First-principles data

Q: What does PBEsol give for FeMnCo2Ni8 (P-31m, #162)?
A: The cell volume per atom is 10.6 Å³/atom.

Q: What does PET-OMat-S (machine-learned potential) give for In5AlP5Sb (P3m1) (-1% uniaxial strain along [1-100])?
A: The cell volume per atom is 26.8 Å³/atom.

Q: What does r2SCAN give for Pb2TiBiSe6 (R-3) (-1% biaxial strain in the (0001) plane)?
A: The cell volume per atom is 28.3 Å³/atom.

Task: estimate the PET-OMAD-S+D3(BJ) (machine-learned potential) result for AlGaN2 (P3m1, #156).
Answer: cell volume per atom 8.7 Å³/atom

Task: estimate the SG4 result for InGa3Sb2As2 (P3m1) (+2.4% uniaxial strain along [1-100]).
Answer: cell volume per atom 27.2 Å³/atom

Q: What does PBEsol give for Re5Ag3 (Cmm2, #35)?
A: The cell volume per atom is 15.4 Å³/atom.

Q: What does Vashishta (force field) give for 36H-silicon carbide?
A: The cell volume per atom is 10.3 Å³/atom.
As measured, it has a volume of 10.33 Å³/atom (diffraction).

Task: estimate the PBEsol result for SbInO3 (Pnma, #62).
Answer: cell volume per atom 13.3 Å³/atom

Q: What does r2SCAN give for Sr2Au3Ag4 (Fmmm, #69)?
A: The cell volume per atom is 21.7 Å³/atom.

Q: What does PET-OMat-S (machine-learned potential) give for CsGaSe3 (Cc, #9)?
A: The cell volume per atom is 36.4 Å³/atom.
When CsGaSe3 (P21/c) is measured, the volume is 32.34 Å³/atom (diffraction).

Task: estimate the HSE06 result for Cs4RbKSb2 (P-62m).
Answer: cell volume per atom 52.6 Å³/atom

Task: estimate the PBEsol result for Sc2Sn2O7 (Fd-3m, #227).
Answer: cell volume per atom 11.7 Å³/atom

Q: What does PBEsol give for Li6PO5I (F-43m, #216)?
A: The cell volume per atom is 11.4 Å³/atom.

Task: estimate the r2SCAN result for ZrCrSi4C6 (Pmm2) (-3% uniaxial strain along [001]).
Answer: cell volume per atom 11.3 Å³/atom

Q: What does PET-MAD-S 1.6 (machine-learned potential) give for Hf3Co6B3Si2Ge (Fmm2, #42) (biaxial ε∥ = -2.25%, (001) plane)?
A: The cell volume per atom is 11.4 Å³/atom.

Q: What does PET-OMat-S+D3(BJ) (machine-learned potential) give for As2O3 (P-421c)?
A: The cell volume per atom is 15.9 Å³/atom.
In the lab, As2O3 (P21/c) shows a volume of 16.34 Å³/atom (298 K, diffraction).